PBE0 run on skutterudite As₃Co finished: calculated minimum direct band gap = 1.19 eV; vs experiment: band gap = 0.18 eV (skutterudite, polycrystal, hot-pressed, resistivity)
HSEsol run on CdS₄Tm₂ thiospinel (remark: 4f levels left out) finished: calculated minimum direct band gap = 1.99 eV; vs experiment: optical gap = 2.4 eV (spinel, approximate, optical absorption)
QSGW with the vertex run on NaCl-type BaSe, on the r2SCAN+rVV10 structure finished: calculated minimum direct band gap = 3.96 eV; vs experiment: smallest direct gap = 3.66 eV (NaCl structure, 2 K, at X)
BEEF-vdW run on praseodymium lutetium selenide PrLuSe₃ (Cmcm) (remark: 4f levels left out) finished: calculated minimum direct band gap = 1.05 eV
HSEsol run on CsS₂Sb (P2₁/c) finished: calculated minimum direct band gap = 2.81 eV
TASK run on normal spinel Al₂MgO₄, on the r2SCAN structure finished: calculated minimum direct band gap = 7.89 eV
r2SCAN0 run on chalcopyrite AgGaSe₂, on the r2SCAN structure finished: calculated minimum direct band gap = 2.31 eV; vs experiment: band gap = 1.8 eV
DD-RSH-CAM with spin-orbit coupling run on Ta3N5 (Cmcm), on the r2SCAN structure finished: calculated minimum direct band gap = 2.58 eV
HSE06+D3 run on zero-dimensional perovskite Br₆Cs₄Pb (R3̄c) finished: calculated minimum direct band gap = 4.72 eV; vs experiment: optical gap = 3.9 eV (Pb2+ A-band transition energy)
HSEsol run on matlockite-type ClFSr (P4/nmm) finished: calculated minimum direct band gap = 7.17 eV
HSE06, corrected for spin-orbit coupling run on ytterbium chloride YbCl₂ (Pbca) finished: calculated minimum direct band gap = 2.77 eV
PBE0 run on B₃NaO₅ (P2₁/c) finished: calculated minimum direct band gap = 7.80 eV
B3LYP run on Ba2EuSbO6 (Fm-3m) finished: calculated minimum direct band gap = 3.53 eV
r2SCAN+D4 run on cubic BAs (F-43m) finished: calculated minimum direct band gap = 3.45 eV; vs experiment: smallest direct gap = 4.12 eV (298 K, ellipsometry)
HSEsol run on barium nickel fluoride BaNiF₄ (Cmc2₁) finished: calculated minimum direct band gap = 5.99 eV
r2SCAN0 run on chalcopyrite AlCuS₂, on the r2SCAN structure finished: calculated minimum direct band gap = 4.07 eV; vs experiment: band gap = 3.49 eV (chalcopyrite)
rev-vdW-DF2 run on P₂Se₅ (P2₁/c) finished: calculated minimum direct band gap = 0.92 eV
r2SCAN meta-GGA run on beryllium aluminum oxide BeAl₆O₁₀ (P2₁/c) finished: calculated minimum direct band gap = 6.39 eV
HSE06 with spin-orbit coupling run on BiIO₄ (Pca2₁), on the r2SCAN+rVV10 structure finished: calculated minimum direct band gap = 3.55 eV
SCAN run on 3R-CrCuO₂ finished: calculated minimum direct band gap = 2.21 eV; vs experiment: smallest direct gap = 3.24 eV (powder, 295 K, diffuse reflectance)
DFT (PBE) run on magnesium indium sulfide MgIn₂S₄ (Imma) finished: calculated minimum direct band gap = 0.89 eV
DFT (PBE) run on rock-salt CaO finished: calculated minimum direct band gap = 4.04 eV; vs experiment: smallest direct gap = 6.88 eV (NaCl type, single crystal, 2 K, direct gap at X point)
B3LYP run on spinel-type C₄K₂N₄Zn finished: calculated minimum direct band gap = 8.28 eV
r2SCAN0 run on cotunnite-type SnCl2 (Pnma) finished: calculated minimum direct band gap = 5.00 eV; vs experiment: band gap = 3.9 eV
DFT (PBEsol) run on AsKSe₂ (Cc) finished: calculated minimum direct band gap = 1.57 eV
B3LYP run on Ag₂RbS₄Sb (P3₂21), on the r2SCAN+rVV10 structure finished: calculated minimum direct band gap = 2.11 eV
r2SCAN+rVV10, corrected for spin-orbit coupling run on silver tin selenide Ag₈SnSe₆ (Pmn2₁) (remark: it relaxed far from the starting structure) finished: calculated minimum direct band gap = 0.38 eV; vs experiment: band gap = 0.83 eV (optical absorption edge)
LC-ωPBE run on hexagonal Br₃La (P6₃/m), on the r2SCAN+rVV10 structure finished: calculated minimum direct band gap = 9.70 eV; vs experiment: optical gap = 5.4 eV (10 K, synchrotron luminescence excitation spectra)
AM05 run on haydeeite (Cl₂Cu₃H₆MgO₆) finished: calculated minimum direct band gap = 0.54 eV
rVV10 run on alpha-CaH₂ finished: calculated minimum direct band gap = 3.82 eV
PBE0 run on monoclinic Cu2GeS3 (Cc), on the r2SCAN structure finished: calculated minimum direct band gap = 1.84 eV; vs experiment: band gap = 1.59 eV (exciton photoluminescence)
HSE06+D3 run on barium tin sulfide Ba₈Sn₄S₁₅ (Pca2₁) finished: calculated minimum direct band gap = 2.85 eV; vs experiment: band gap = 2.31 eV (orthorhombic)